Relaxed structures from a DFT study of Re on Sr's site in SrTiO3 (Pm-3m)

They can include metastable forms and reference structures, such as a clean host or a free molecule. Learned potentials proposed many of the starting structures, and made any amorphous part.

A periodic cell (O78ReSr25Ti26, charge +3, atomic moments summing to 1.9 μB), relaxed in r2SCAN:
130
Lattice="11.72 3.9067 0 0 11.72 -3.9067 3.9067 0 11.72" pbc="T T T"
O 3.88 9.77 -2.212
O 7.878 13.683 -2.229
O 1.985 7.849 -2.105
O 9.759 11.747 -2.089
Ti 5.811 9.753 -2.001
Ti 9.754 9.81 -1.975
O 5.899 11.704 -1.956
O 5.851 7.789 -1.938
Ti 1.875 9.834 -1.934
Ti 9.797 13.731 -1.899
O 7.834 9.698 -1.825
O 2.021 11.736 -1.829
O 11.733 13.623 -1.617
O 2.238 1.978 0.044
O 5.676 1.958 -0.002
Sr 3.927 3.941 0.039
Sr 7.825 3.943 0.028
O 5.993 5.841 0.005
O 1.862 5.914 -0.016
O 9.545 5.881 0.044
Sr 3.909 7.784 -0.018
Sr 7.802 7.814 -0.001
Sr 11.725 7.822 0.036
O 2.166 9.728 -0.012
O 5.684 9.773 -0.012
O 9.89 9.814 -0.019
Sr 3.919 11.739 -0.03
Sr 7.817 11.689 -0.031
Sr 11.706 11.691 0.034
O 9.557 13.63 -0.006
O 7.808 9.779 1.793
O 11.723 13.697 1.766
Ti 1.95 1.927 1.885
Ti 5.865 1.956 1.932
Ti 1.975 5.841 1.942
Ti 9.822 5.818 1.879
O 3.915 5.882 1.86
O 11.745 5.908 1.863
O 5.87 7.822 1.932
O 9.762 7.827 1.946
Ti 1.948 9.74 1.888
Ti 5.859 9.743 1.881
Ti 9.761 9.733 1.927
O 1.986 3.926 1.963
O 5.885 3.908 1.989
Ti 5.909 5.858 1.95
O 1.942 7.828 1.969
O 1.967 11.716 1.955
O 5.873 11.718 1.982
O 9.775 11.731 1.979
Ti 9.768 13.666 1.96
O 3.96 1.955 2.145
O 9.737 3.925 2.091
O 7.812 5.866 2.109
O 3.911 9.753 2.135
O 11.72 9.755 2.059
Sr 3.91 11.745 3.715
Sr 3.921 7.762 3.84
Sr 7.895 7.751 3.84
Sr 7.856 11.707 3.84
Sr 11.685 11.655 3.838
O 6.089 1.929 3.915
O 1.841 1.992 3.936
Sr 3.917 3.901 3.873
Sr 7.827 3.924 3.91
Sr 11.723 3.961 3.892
O 2.066 5.911 3.926
O 5.753 5.927 3.937
O 9.907 5.913 3.937
Sr 11.737 7.803 3.872
O 6.077 9.713 3.927
O 9.609 9.771 3.92
O 9.968 13.679 3.925
O 13.448 13.652 3.929
O 3.913 9.881 5.607
O 3.937 1.961 5.706
O 11.728 9.797 5.727
Ti 5.881 1.935 5.821
O 5.87 3.91 5.839
O 9.769 3.911 5.846
Ti 13.687 5.85 5.804
O 7.818 5.896 5.769
Ti 9.788 5.868 5.818
Ti 6.013 9.672 5.76
Ti 9.833 9.761 5.843
Ti 13.536 13.586 5.764
Ti 5.876 5.815 5.854
O 9.775 7.836 5.888
O 13.685 7.826 5.869
Ti 13.707 9.72 5.857
O 5.705 11.679 5.907
O 9.781 11.734 5.87
Ti 9.75 13.668 5.864
O 3.91 5.88 5.979
O 11.749 5.87 6.023
O 5.834 7.851 6.019
O 13.708 11.764 5.999
O 7.817 1.966 6.084
O 7.803 9.808 6.107
O 11.741 13.711 6.133
Re 3.913 11.327 6.907
Sr 11.682 3.933 7.746
Sr 7.836 3.929 7.789
Sr 3.913 3.952 7.766
O 5.98 5.771 7.826
O 9.681 5.847 7.831
Sr 7.873 7.741 7.813
Sr 3.904 7.81 7.824
Sr 11.713 7.803 7.804
O 13.551 9.699 7.82
O 9.936 9.755 7.815
O 5.295 10.116 7.782
Sr 7.814 11.744 7.831
Sr 11.679 11.661 7.841
O 14.262 14.029 7.777
O 5.631 1.95 7.874
O 13.914 5.85 7.872
O 7.781 1.909 9.584
O 11.775 5.81 9.637
O 3.916 5.925 9.647
Ti 5.818 5.919 9.742
Ti 5.906 2 9.758
O 5.694 3.847 9.82
O 9.76 3.886 9.772
O 13.853 3.873 9.812
Ti 9.724 5.84 9.758
Ti 13.629 5.902 9.754
O 13.855 7.76 9.81
O 7.808 5.804 9.876
O 3.924 1.514 10.335

A periodic cell (O78ReSr25Ti26, charge +1, atomic moments summing to 1.9 μB), relaxed in r2SCAN:
130
Lattice="11.72 3.9067 0 0 11.72 -3.9067 3.9067 0 11.72" pbc="T T T"
O 1.989 7.803 -2.016
Ti 1.91 9.808 -1.964
O 3.92 9.76 -1.988
Ti 9.743 9.797 -1.951
O 5.885 11.719 -2.021
Ti 9.771 13.616 -1.986
O 7.816 13.711 -2.041
O 5.869 7.801 -1.868
O 7.823 9.727 -1.896
Ti 5.825 9.768 -1.944
O 2.003 11.71 -1.807
O 11.723 13.599 -1.836
O 9.732 11.702 -1.737
O 2.249 1.91 0.02
O 5.729 2.032 0.01
Sr 3.905 3.931 0.003
Sr 7.692 3.874 -0.001
O 5.985 5.798 -0.003
O 1.877 5.952 0.019
O 9.568 6.088 -0.021
Sr 3.883 7.835 0.005
Sr 7.737 7.882 0.014
Sr 11.754 7.926 0.001
O 9.819 9.594 0.003
O 2.019 9.655 0.028
O 5.817 9.831 0.011
Sr 3.927 11.687 0.015
Sr 7.785 11.719 0.022
Sr 11.735 11.73 0.02
O 9.665 13.856 -0.009
Re 10.934 4.686 0.102
O 11.75 5.777 1.646
O 9.851 3.873 1.657
O 1.942 11.725 1.823
O 9.748 11.727 1.802
Ti 2.019 1.945 1.906
O 1.931 3.898 1.876
O 3.907 5.864 1.862
O 5.872 7.804 1.888
O 7.82 9.755 1.905
Ti 9.746 13.686 1.94
O 11.713 13.67 1.889
Ti 5.869 1.953 1.974
O 5.842 3.907 2.022
Ti 1.95 5.869 1.976
Ti 5.842 5.866 1.962
Ti 9.718 5.917 2.026
Ti 1.945 9.779 1.965
O 3.905 9.766 2.039
Ti 5.853 9.772 1.993
Ti 9.759 9.789 1.952
O 11.72 9.793 2.022
O 5.855 11.72 2.042
O 7.821 5.82 2.103
O 1.957 7.825 2.118
O 9.807 7.814 2.123
O 3.916 1.947 2.153
O 5.994 1.884 3.926
O 1.746 2.067 3.903
Sr 3.915 3.92 3.913
Sr 7.766 3.898 3.947
Sr 11.737 3.869 3.882
O 2.03 5.726 3.919
O 9.95 5.7 3.902
O 5.751 5.917 3.91
Sr 3.911 7.815 3.922
Sr 7.776 7.858 3.944
Sr 11.723 7.87 3.932
O 5.92 9.693 3.914
O 9.718 9.904 3.905
Sr 3.946 11.67 3.936
Sr 7.809 11.72 3.913
Sr 11.717 11.73 3.916
O 9.871 13.566 3.907
O 13.599 13.895 3.963
O 3.888 1.958 5.691
O 7.824 5.854 5.727
O 9.78 7.809 5.737
O 13.656 11.726 5.693
O 5.853 3.903 5.817
Ti 13.661 5.855 5.789
O 3.914 9.707 5.78
O 11.724 9.765 5.809
O 5.923 11.713 5.763
Ti 9.756 13.674 5.848
Ti 5.829 1.966 5.883
Ti 5.868 5.899 5.856
Ti 9.77 5.858 5.879
O 5.885 7.806 5.932
Ti 5.809 9.828 5.918
O 7.825 9.753 5.915
Ti 9.734 9.774 5.852
Ti 13.668 9.774 5.873
Ti 13.682 13.643 5.906
O 7.794 1.955 6.008
O 9.759 3.909 5.987
O 3.907 5.876 5.953
O 11.727 5.862 6.046
O 13.675 7.809 6.022
O 9.768 11.732 5.964
O 11.724 13.718 5.962
Sr 7.793 3.916 7.817
Sr 11.669 3.878 7.776
Sr 3.932 3.974 7.771
O 13.884 5.654 7.843
O 5.959 5.791 7.822
O 9.625 5.965 7.813
Sr 3.947 7.828 7.814
Sr 7.786 7.844 7.815
Sr 11.663 7.866 7.778
O 9.814 9.681 7.816
O 5.855 9.794 7.833
O 13.614 9.94 7.824
Sr 7.817 11.689 7.815
Sr 11.678 11.709 7.806
O 13.707 13.365 7.839
O 5.627 2.017 7.857
O 7.804 1.976 9.609
O 11.739 5.832 9.589
Ti 13.599 5.936 9.628
O 13.725 7.799 9.569
O 9.769 3.913 9.687
O 3.905 5.888 9.708
Ti 5.879 1.95 9.808
O 5.801 3.893 9.85
Ti 5.844 5.897 9.771
Ti 9.719 5.868 9.764
O 7.815 5.829 9.885
O 3.899 1.844 10.211
O 13.767 3.914 10.213

A periodic cell (O78ReSr25Ti26, charge +5), relaxed in r2SCAN:
130
Lattice="11.72 3.9067 0 0 11.72 -3.9067 3.9067 0 11.72" pbc="T T T"
Re 11.732 15.023 -3.274
O 7.914 13.869 -2.151
O 3.817 10.002 -2.15
O 1.388 11.722 -2.124
O 2.137 7.802 -1.961
Ti 5.901 9.742 -1.955
O 11.72 9.932 -1.965
O 9.603 11.699 -1.965
O 5.634 7.81 -1.909
O 7.812 9.547 -1.854
Ti 9.796 9.631 -1.924
O 6.056 11.703 -1.937
Ti 2.05 9.599 -1.798
Ti 9.685 13.503 -1.787
O 11.731 13.498 -1.761
O 2.144 2.043 0.019
O 5.741 1.963 0.028
Sr 7.798 3.944 0.02
O 1.903 5.827 0.027
O 5.948 5.835 0.014
O 9.626 5.953 0
O 9.836 9.737 0.018
O 2.128 9.821 0.01
O 5.714 9.767 0.015
O 9.599 13.704 0.016
Sr 3.959 3.922 0.087
Sr 3.954 7.744 0.094
Sr 7.768 7.816 0.062
Sr 11.723 7.857 0.074
Sr 11.718 11.641 0.083
Sr 3.958 11.739 0.078
Sr 7.772 11.669 0.076
O 10.347 3.909 1.78
O 11.728 13.709 1.805
O 3.932 5.941 1.93
O 1.89 7.808 1.925
Ti 5.864 9.747 1.94
O 7.807 9.846 1.858
Ti 5.808 1.925 2.007
Ti 1.916 2.085 1.981
O 2.14 3.915 2.046
O 5.742 3.874 2.016
O 7.865 5.634 2.046
Ti 5.899 5.826 2
Ti 1.979 5.898 1.994
Ti 9.801 5.986 1.967
O 11.737 6.194 1.953
O 5.981 7.786 1.961
O 9.6 7.817 2.021
Ti 1.952 9.768 2.004
Ti 9.751 9.799 1.98
O 2.014 11.694 2.024
O 5.804 11.706 2.005
O 9.84 11.714 1.953
O 3.909 1.727 2.079
O 3.907 9.677 2.134
O 11.72 9.652 2.05
Ti 9.791 13.681 2.063
O 7.823 13.614 2.162
O 1.891 1.838 3.907
O 6.026 1.918 3.933
O 9.846 5.763 3.903
O 2.009 5.927 3.942
O 5.832 5.889 3.943
Sr 3.946 7.753 3.917
Sr 7.82 7.789 3.943
O 6.052 9.719 3.921
O 9.649 9.785 3.941
Sr 3.93 11.728 3.86
Sr 7.856 11.701 3.907
Sr 11.719 11.666 3.942
O 9.974 13.644 3.948
O 13.458 13.611 3.92
Sr 3.931 3.925 3.965
Sr 7.775 3.913 3.99
Sr 11.723 3.938 4.048
Sr 11.722 7.841 3.975
O 3.905 9.808 5.514
Ti 5.853 9.779 5.749
O 3.926 1.997 5.75
O 7.821 5.91 5.827
O 9.815 7.803 5.836
O 13.628 7.806 5.834
O 11.713 9.825 5.827
O 6.027 11.741 5.796
Ti 13.757 13.68 5.763
Ti 5.874 1.95 5.926
O 5.926 3.902 5.879
O 9.732 3.889 5.91
O 3.912 5.817 5.931
Ti 5.872 5.867 5.901
Ti 9.772 5.865 5.876
Ti 13.71 5.867 5.891
Ti 9.735 9.775 5.883
Ti 13.667 9.777 5.885
O 9.698 11.73 5.902
Ti 9.921 13.684 5.941
O 11.747 5.808 5.985
O 5.808 7.846 5.982
O 13.746 11.755 5.989
O 7.777 9.704 6.093
O 11.783 13.588 6.148
Sr 3.911 3.919 7.753
Sr 7.845 3.935 7.789
Sr 11.705 3.927 7.801
O 9.684 5.873 7.834
Sr 3.914 7.684 7.822
Sr 7.85 7.761 7.801
Sr 11.698 7.825 7.756
O 9.864 9.732 7.843
O 5.293 9.944 7.825
Sr 11.707 11.639 7.831
Sr 7.869 11.756 7.805
O 14.259 13.853 7.829
O 5.635 1.966 7.895
O 5.918 5.82 7.858
O 13.899 5.876 7.879
O 13.612 9.714 7.851
O 7.857 2.111 9.634
O 13.509 3.924 9.695
O 11.701 6.056 9.66
Ti 6.09 1.919 9.814
O 5.567 3.839 9.797
O 9.938 3.912 9.774
Ti 5.816 5.726 9.8
Ti 9.67 5.847 9.79
Ti 13.469 5.827 9.804
O 13.978 7.749 9.793
O 7.787 5.642 9.859
O 3.919 0.598 11.139

A periodic cell (O78ReSr25Ti26, charge +2, atomic moments summing to 2.9 μB), relaxed in r2SCAN:
130
Lattice="11.72 3.9067 0 0 11.72 -3.9067 3.9067 0 11.72" pbc="T T T"
O 1.993 7.807 -2.018
Ti 1.906 9.817 -1.968
O 3.919 9.77 -1.999
O 5.887 11.731 -2.029
Ti 9.77 13.645 -1.992
O 7.815 13.741 -2.048
O 5.868 7.806 -1.881
O 7.821 9.73 -1.901
Ti 5.822 9.775 -1.945
Ti 9.735 9.823 -1.95
O 11.72 13.597 -1.852
O 1.998 11.714 -1.823
O 9.72 11.719 -1.755
O 2.235 1.916 0.002
O 5.726 2.037 -0.008
Sr 3.895 3.93 0.004
Sr 7.714 3.887 -0.001
Re 11.008 4.609 -0.004
O 5.999 5.805 -0.008
O 1.866 5.943 0.011
O 9.643 5.972 0
Sr 3.871 7.847 0.001
Sr 7.743 7.883 0.008
Sr 11.737 7.912 -0.007
O 9.82 9.6 0
O 2.011 9.668 0.015
O 5.812 9.831 0
Sr 3.919 11.696 0.004
Sr 7.768 11.74 0.012
Sr 11.731 11.742 0.009
O 9.67 13.886 -0.033
O 9.901 3.906 1.564
O 11.711 5.725 1.551
O 3.903 5.862 1.843
O 9.739 11.732 1.78
Ti 2.003 1.949 1.891
O 1.897 3.893 1.872
O 5.874 7.804 1.885
O 7.818 9.748 1.896
Ti 9.743 9.841 1.944
Ti 9.741 13.72 1.941
O 11.706 13.67 1.88
Ti 5.866 1.965 1.97
O 5.837 3.917 2.005
Ti 1.92 5.875 1.965
Ti 5.798 5.871 1.967
Ti 1.94 9.782 1.958
O 3.9 9.765 2.023
Ti 5.843 9.779 1.984
O 11.712 9.796 2.021
O 5.851 11.723 2.019
O 3.897 1.957 2.127
O 7.841 5.819 2.104
Ti 9.678 5.962 2.117
O 1.952 7.824 2.095
O 9.81 7.793 2.104
O 5.972 1.901 3.908
O 1.713 2.06 3.884
Sr 3.902 3.92 3.907
Sr 11.748 3.861 3.877
O 2.034 5.741 3.908
O 9.974 5.683 3.895
O 5.748 5.916 3.897
Sr 3.902 7.818 3.916
Sr 11.722 7.899 3.942
O 5.909 9.709 3.904
O 9.709 9.901 3.887
Sr 3.938 11.676 3.925
Sr 7.802 11.735 3.905
Sr 11.708 11.741 3.911
O 9.859 13.569 3.89
O 13.6 13.878 3.947
Sr 7.738 3.898 3.961
Sr 7.741 7.894 3.965
O 1.934 0.009 5.731
O 3.876 1.96 5.675
O 7.825 5.858 5.711
O 9.774 7.812 5.721
O 13.651 11.727 5.69
O 5.842 3.907 5.814
Ti 13.647 5.856 5.771
O 3.911 9.709 5.78
O 11.722 9.774 5.796
O 5.918 11.718 5.765
Ti 9.767 13.688 5.849
Ti 5.815 1.97 5.88
O 3.906 5.885 5.95
Ti 5.862 5.908 5.861
Ti 9.762 5.882 5.924
O 5.885 7.812 5.916
Ti 5.805 9.837 5.914
O 7.822 9.762 5.904
Ti 9.727 9.793 5.851
Ti 13.666 9.766 5.867
O 9.766 11.74 5.945
Ti 13.681 13.619 5.892
O 11.723 13.728 5.944
O 7.789 1.963 5.978
O 9.756 3.916 5.985
O 11.72 5.872 6.048
O 13.67 7.814 5.996
O 5.631 2.011 7.838
Sr 7.789 3.925 7.813
Sr 11.673 3.879 7.775
Sr 3.928 3.98 7.766
O 13.878 5.674 7.825
O 5.965 5.802 7.815
O 9.62 5.976 7.81
Sr 3.939 7.837 7.81
Sr 7.777 7.861 7.82
Sr 11.66 7.886 7.778
O 9.813 9.691 7.802
O 5.844 9.802 7.823
O 13.607 9.923 7.82
Sr 7.816 11.7 7.814
Sr 11.677 11.719 7.803
O 13.7 13.379 7.824
O 7.801 1.986 9.594
O 11.745 5.833 9.601
Ti 13.586 5.955 9.595
O 13.732 7.794 9.603
O 9.768 3.92 9.671
O 3.901 5.903 9.694
Ti 5.903 1.963 9.792
O 5.785 3.893 9.829
Ti 5.83 5.904 9.769
Ti 9.706 5.874 9.789
O 7.815 5.829 9.889
O 3.899 1.815 10.168
O 13.798 3.909 10.16

A periodic cell (O78ReSr25Ti26, charge +4, atomic moments summing to 1 μB), relaxed in r2SCAN:
130
Lattice="11.72 3.9067 0 0 11.72 -3.9067 3.9067 0 11.72" pbc="T T T"
Re 11.723 15.065 -3.334
O 3.851 9.977 -2.131
O 1.464 11.718 -2.137
O 7.868 13.849 -2.143
O 2.119 7.819 -1.985
Ti 5.89 9.743 -1.961
O 11.717 9.944 -1.991
O 6.043 11.699 -1.951
O 9.609 11.717 -1.993
O 5.64 7.808 -1.921
O 7.814 9.555 -1.871
Ti 9.788 9.65 -1.943
Ti 2.044 9.643 -1.847
Ti 9.674 13.544 -1.839
O 11.722 13.531 -1.813
O 5.72 1.961 0.009
O 2.153 2.059 -0.01
Sr 7.814 3.927 0.015
O 1.893 5.839 0.005
O 5.95 5.836 0.005
O 9.599 5.969 -0.02
Sr 7.763 7.821 0.045
O 9.833 9.747 -0.006
O 2.103 9.831 -0.013
O 5.728 9.768 0.003
Sr 11.711 11.665 0.048
O 9.605 13.717 -0.01
Sr 3.95 3.928 0.067
Sr 3.934 7.763 0.067
Sr 11.719 7.858 0.057
Sr 3.95 11.733 0.068
Sr 7.78 11.68 0.052
O 10.254 3.905 1.769
O 7.805 9.85 1.846
O 11.72 13.721 1.795
O 3.924 5.947 1.905
Ti 9.796 5.948 1.932
O 11.727 6.168 1.92
O 1.879 7.814 1.905
Ti 5.862 9.752 1.943
O 9.835 11.719 1.929
Ti 5.804 1.925 1.989
Ti 1.905 2.044 1.954
O 2.118 3.911 2.018
O 5.726 3.875 2.002
O 7.855 5.638 2.041
Ti 5.89 5.83 1.973
Ti 1.972 5.888 1.972
O 5.976 7.789 1.95
O 9.609 7.815 1.998
O 11.713 9.659 2.029
Ti 1.943 9.769 1.988
Ti 9.752 9.787 1.964
O 2.014 11.702 2.012
O 5.796 11.709 1.993
Ti 9.781 13.679 2.028
O 3.896 1.731 2.07
O 3.904 9.679 2.104
O 7.814 13.614 2.139
O 1.877 1.855 3.896
O 6.01 1.917 3.917
Sr 3.915 3.923 3.939
O 9.846 5.775 3.892
O 2.009 5.927 3.918
O 5.816 5.89 3.928
Sr 3.933 7.77 3.906
Sr 7.816 7.793 3.921
Sr 11.72 7.835 3.941
O 6.03 9.722 3.913
O 9.644 9.79 3.919
Sr 3.92 11.721 3.852
Sr 7.851 11.703 3.888
Sr 11.72 11.678 3.921
O 9.96 13.647 3.925
O 13.473 13.618 3.908
Sr 7.763 3.909 3.971
Sr 11.719 3.923 3.987
O 3.901 9.824 5.533
O 3.917 2.005 5.729
O 7.815 5.915 5.804
Ti 9.769 5.864 5.841
O 9.818 7.807 5.819
O 13.618 7.81 5.819
Ti 5.848 9.789 5.773
O 11.706 9.836 5.802
O 6.046 11.75 5.766
Ti 13.752 13.688 5.785
Ti 5.861 1.956 5.91
O 5.92 3.905 5.861
O 9.717 3.895 5.892
O 3.905 5.815 5.919
Ti 5.861 5.876 5.871
Ti 13.698 5.865 5.867
Ti 9.733 9.778 5.871
Ti 13.664 9.782 5.87
O 9.673 11.73 5.883
Ti 9.905 13.684 5.92
O 11.74 5.808 5.979
O 5.798 7.843 5.956
O 13.742 11.754 5.96
O 7.774 9.694 6.07
O 11.768 13.575 6.117
Sr 3.905 3.932 7.735
Sr 11.691 7.831 7.737
Sr 7.835 3.944 7.761
Sr 11.696 3.919 7.774
O 5.92 5.825 7.839
O 9.671 5.873 7.82
Sr 3.909 7.729 7.811
Sr 7.841 7.762 7.787
O 9.864 9.732 7.826
O 13.606 9.718 7.826
O 5.372 9.946 7.816
Sr 11.699 11.643 7.82
Sr 7.832 11.74 7.808
O 14.165 13.854 7.819
O 5.617 1.972 7.874
O 13.904 5.886 7.865
O 7.85 2.135 9.602
O 11.698 6.073 9.632
O 13.477 3.934 9.669
Ti 6.088 1.93 9.792
O 5.56 3.85 9.773
O 9.942 3.915 9.761
Ti 5.809 5.748 9.775
O 7.785 5.651 9.847
Ti 9.667 5.848 9.765
Ti 13.463 5.836 9.781
O 13.978 7.763 9.774
O 3.909 0.637 11.082

A periodic cell (O36ReSr11Ti12, charge +3, atomic moments summing to 1.9 μB), relaxed in r2SCAN with forces of up to 0.25 eV/Å left:
60
Lattice="3.9067 7.8133 3.9067 3.9067 3.9067 -7.8133 -3.9067 7.8133 -3.9067" pbc="T T T"
O 1.575 11.772 -9.991
Ti 1.874 13.757 -9.832
Ti 2.003 9.663 -9.71
O 2.077 9.794 -7.865
Sr -0.007 11.744 -7.859
O 1.841 13.596 -7.858
Re 3.904 19.021 -7.336
O 2.403 3.917 -6.11
O 3.9 13.836 -6.065
O -1.747 7.846 -6.005
O -0.006 9.965 -6.039
O 5.597 11.722 -6.021
O 1.805 15.633 -5.976
Ti 1.945 5.961 -5.929
O 3.886 6.166 -5.932
O 1.764 7.851 -5.877
O 2.098 11.724 -5.88
Ti 1.876 13.622 -5.945
Ti 5.673 13.604 -5.874
Ti -1.778 9.763 -5.822
Ti 2.046 9.785 -5.808
O -0.035 13.502 -5.804
O 3.904 17.452 -5.788
O 3.902 9.625 -5.718
O 2.024 5.776 -3.963
O 6.229 9.966 -3.996
O 2.098 13.68 -3.985
O 5.637 13.8 -3.962
Sr -0.019 7.846 -3.936
Sr 3.84 7.789 -3.925
O 1.818 9.788 -3.919
O -1.708 9.901 -3.927
Sr 0.034 11.737 -3.905
Sr 3.916 11.736 -3.936
Sr 3.888 15.639 -3.937
O -0.005 13.746 -2.309
O -0.078 6.068 -2.178
O 3.955 9.93 -2.189
Ti 1.935 13.717 -2.091
O 1.615 3.837 -2.007
O -1.725 3.893 -2.038
Ti 1.906 5.835 -2.023
O 2.073 7.793 -1.991
Ti 5.766 9.682 -1.91
Ti 1.896 9.776 -1.931
O 1.85 11.739 -1.917
O -1.833 11.756 -1.911
O 0.018 9.634 -1.811
O 3.897 13.52 -1.849
O 1.763 5.817 -0.075
Sr -0.024 7.796 -0.06
Sr 3.874 7.774 -0.075
Sr -0.035 11.71 -0.078
Sr 3.885 11.74 -0.074
O 1.48 13.891 -0.063
Sr 0.018 3.913 0.008
O 2.249 9.751 0.022
O 5.638 9.799 -0.042
Ti 2.011 5.907 1.849
O 3.893 8.589 3.122

A periodic cell (O36ReSr11Ti12, charge +1, atomic moments summing to 1.9 μB), relaxed in r2SCAN with forces of up to 0.20 eV/Å left:
60
Lattice="3.9067 7.8133 3.9067 3.9067 3.9067 -7.8133 -3.9067 7.8133 -3.9067" pbc="T T T"
Ti 1.889 9.846 -9.808
Ti 1.911 13.682 -9.789
O 1.88 11.727 -9.744
Sr 3.837 11.724 -7.856
O 2.029 9.791 -7.814
Sr 0.009 11.706 -7.839
O 1.967 13.67 -7.819
O 2.452 3.893 -6.065
O 1.834 7.763 -5.957
Ti 1.985 5.827 -5.857
O 3.971 6.13 -5.87
O -1.621 7.818 -5.872
O 3.943 9.634 -5.856
Ti 1.917 9.755 -5.913
O 0.031 9.921 -5.923
O 0.017 13.528 -5.909
Ti 1.901 13.676 -5.896
O 3.928 13.865 -5.904
O 1.796 15.678 -5.932
Ti -1.97 9.695 -5.771
O 2.108 11.737 -5.848
O 3.964 17.325 -5.784
Re 6.862 11.638 -4.447
O 1.999 5.77 -3.959
Sr 0.014 11.694 -3.959
O 5.807 13.405 -3.958
Sr 0 3.946 -3.893
O -1.831 5.767 -3.882
Sr 0.007 7.814 -3.878
Sr 3.881 7.82 -3.904
O 1.952 9.727 -3.932
O -1.765 9.826 -3.885
O 5.874 9.896 -3.895
Sr 3.718 11.739 -3.885
O 1.913 13.748 -3.908
Sr 3.9 15.619 -3.902
O 1.766 3.857 -1.957
Ti 1.921 9.758 -1.975
O 3.954 10.025 -1.995
O 1.755 11.785 -2.042
O 3.964 13.449 -1.958
O -1.694 3.873 -1.862
Ti 1.928 5.818 -1.937
O 0.067 6.025 -1.949
O 2.152 7.827 -1.942
O 0.064 9.625 -1.883
Ti 5.838 9.773 -1.897
O -1.705 11.756 -1.92
Ti 1.977 13.708 -1.915
O 0.041 14.078 -1.7
Sr 0.017 3.907 0
O 2.066 5.775 -0.023
Sr 3.914 7.816 -0.022
O 5.776 9.8 0.012
O 2.087 9.896 -0.015
Sr -0.017 11.781 -0.036
O 1.835 7.846 1.685
Ti 1.915 5.837 1.911
Ti 1.887 9.883 1.867
O 3.914 9.336 2.252

A periodic cell (O36ReSr11Ti12, charge +1, atomic moments summing to 1.8 μB), relaxed in r2SCAN with forces of up to 0.14 eV/Å left:
60
Lattice="3.9067 7.8133 3.9067 3.9067 3.9067 -7.8133 -3.9067 7.8133 -3.9067" pbc="T T T"
Ti 1.875 9.832 -9.816
Ti 1.882 13.661 -9.8
O 1.902 11.724 -9.686
O 2.292 5.603 -7.879
Sr 3.888 7.785 -7.823
Sr -0.032 7.864 -7.811
O 1.908 9.769 -7.803
O -1.823 9.877 -7.822
Sr -0.013 11.723 -7.837
Sr 3.847 11.723 -7.842
O 2.11 13.72 -7.775
O 1.868 7.746 -5.962
O 0.009 13.578 -6.018
O -1.75 7.825 -5.935
O 3.929 9.651 -5.909
Ti 5.795 9.708 -5.883
Ti 1.89 9.779 -5.912
O 2.052 11.713 -5.864
Ti 1.892 13.674 -5.886
O 3.946 17.377 -5.904
Ti 1.944 5.88 -5.836
Ti -2.043 9.72 -5.812
O 0.029 9.837 -5.784
O 3.947 6.038 -5.683
O 1.818 15.619 -5.749
O 3.917 13.776 -5.648
Re 6.718 11.415 -4.19
O 1.848 5.748 -3.974
Sr -0.038 11.663 -3.961
Sr -0.039 3.905 -3.865
O -1.732 5.822 -3.888
Sr -0.049 7.819 -3.902
Sr 3.866 7.815 -3.864
O 5.82 9.604 -3.851
O 2.035 9.737 -3.915
O -2.017 9.774 -3.907
Sr 3.629 11.743 -3.877
O 1.726 13.633 -3.849
O 6.171 11.657 -2.221
O 0.01 9.625 -2.052
O 3.943 13.519 -2.127
O 2.09 7.814 -1.962
Ti 1.873 9.743 -1.974
O -1.743 11.715 -1.991
O 1.76 11.758 -1.953
O -1.822 3.891 -1.877
O 1.893 3.905 -1.915
Ti 1.915 5.821 -1.911
O 3.924 9.946 -1.858
Ti 1.928 13.717 -1.927
O 0.049 5.952 -1.838
Ti 5.806 9.705 -1.846
O -0.016 14.083 -1.554
O 2.139 5.848 0.005
Sr 3.865 7.795 0.02
O 1.81 9.801 -0.003
Sr -0.024 11.73 -0.025
O 3.935 9.714 1.737
O 1.869 7.844 1.854
Ti 1.9 9.857 1.898

A periodic cell (O36ReSr11Ti12, charge +2, atomic moments summing to 2.9 μB), relaxed in r2SCAN with forces of up to 0.15 eV/Å left:
60
Lattice="3.9067 7.8133 3.9067 3.9067 3.9067 -7.8133 -3.9067 7.8133 -3.9067" pbc="T T T"
Re 0.323 11.077 -11.358
O 1.541 11.677 -9.819
O 1.948 6.019 -7.89
O 1.827 9.694 -7.883
O 2.006 13.655 -7.875
Sr 0 11.678 -7.799
O 3.917 17.41 -6.239
O 3.892 9.591 -6.054
O 0.001 13.535 -6.009
Ti 2.065 5.816 -5.927
Ti -1.957 9.652 -5.874
O 2.067 11.689 -5.94
O 5.627 11.706 -5.878
Ti 1.984 13.603 -5.901
O 3.914 6.119 -5.84
O 1.797 7.769 -5.846
Ti 1.953 9.702 -5.848
Ti 5.822 9.732 -5.815
O -0.006 9.845 -5.832
O 3.86 13.783 -5.828
O 1.824 15.631 -5.814
O 2.061 2.101 -4.033
O 1.9 5.656 -4.021
Sr 0.071 7.762 -3.96
O -2.073 9.567 -3.971
O 5.564 9.567 -3.966
Sr 0.017 11.631 -3.978
Sr 3.921 11.669 -3.961
O -1.876 6.12 -3.936
Sr 3.861 7.738 -3.918
O 2.032 9.797 -3.95
O 1.758 13.573 -3.914
Sr 3.927 15.583 -3.949
O 6.386 11.678 -2.463
O 2.112 15.609 -2.191
O 2.1 7.797 -2.064
O -0.04 9.524 -2.076
O -1.736 11.691 -2.098
O 3.883 13.408 -2.055
Ti 5.756 9.695 -1.996
Ti -1.963 9.758 -2.003
Ti 2.025 13.6 -2.032
O 1.838 3.888 -1.893
Ti -1.808 5.737 -1.89
Ti 2.038 5.78 -1.927
O 0.017 6.002 -1.901
Ti 1.923 9.699 -1.938
O 3.9 10.008 -1.903
O 1.687 11.736 -1.906
O -0.06 14.05 -1.462
O 1.852 9.678 -0.056
Sr 0.057 3.809 -0.024
O 2.145 5.893 -0.013
Sr 0.029 7.78 0.016
Sr 3.911 7.759 0.029
Sr -0.023 11.572 -0.047
Sr 3.929 11.66 0.027
O 3.895 9.65 1.783
O 2.075 11.729 1.799
Ti 2.001 9.653 1.983
